Simulation summary

half-Heusler TiNiSb was studied in r2SCAN+rVV10, where its lattice constant a equals 5.892 Å. Measurements on it find a = 5.878 Å (diffraction).
Within SCAN, RhPb in P6/mmm, no. 191 is found to have a lattice constant a of 5.678 Å and a c-axis lattice parameter of 4.452 Å. In experiments on it, a = 5.678, c = 4.428 Å (CoSn type, X-ray diffraction).
Within revTPSS, Na2CdGe2S6 in Cc, no. 9 is found to have a lattice constant a of 7.413 Å, a b-axis length of 12.758 Å, a c-axis lattice parameter of 11.654 Å and a lattice angle β of 99.25 degrees.
type-II clathrate Na3Si17 was studied in r2SCAN0, where its lattice constant a equals 14.652 Å. As measured, it has a = 14.717 Å (single crystal, X-ray diffraction from).
Within BLYP, L12 Pd3Sn in Pm-3m is found to have a lattice constant a of 4.129 Å. Experimentally, Pd3Sn (Pm-3m) has a = 3.976 Å (L1_2).
Within r2SCAN+D3, Ti2Ag in I4/mmm is found to have a lattice constant a of 2.913 Å and a c-axis lattice parameter of 11.811 Å. Measurements on Ti2Ag (I4/mmm) find a = 2.96, c = 11.85 Å (MoSi2 type (C11b), converted to the accepted unit cell).
MnWO4 in P2/c, no. 13 was studied in vdW-DF2, where its lattice constant a equals 4.848 Å, its b-axis length equals 5.911 Å, its c-axis lattice parameter equals 5.103 Å and its lattice angle β equals 90.93 degrees. In the lab, it shows a = 4.83, b = 5.76, c = 4.998 Å (300 K, neutron powder diffraction, on the paper's own axes).
Within AM05, alpha-Zn3P2 is found to have a lattice constant a of 7.988 Å and a c-axis lattice parameter of 11.228 Å. As measured, it has a = 8.12, c = 11.47 Å (D5_9 type).